DFT results

Within PET-OMat-S (machine-learned potential), TiWAs2 (Imm2, No. 44) (+1% biaxial strain in the (010) plane, other dimensions held) is found to have an E_strained − E_unstrained of 3.366 meV atom⁻¹ and an avg. in-plane stress (+ = tension) of 3.178 GPa.

wurtzite indium antimonide was studied in PBE, where its cell volume per atom equals 36.5 Å³/atom. As measured, InSb (F-43m) has a volume of 33.98 Å³/atom (diffraction).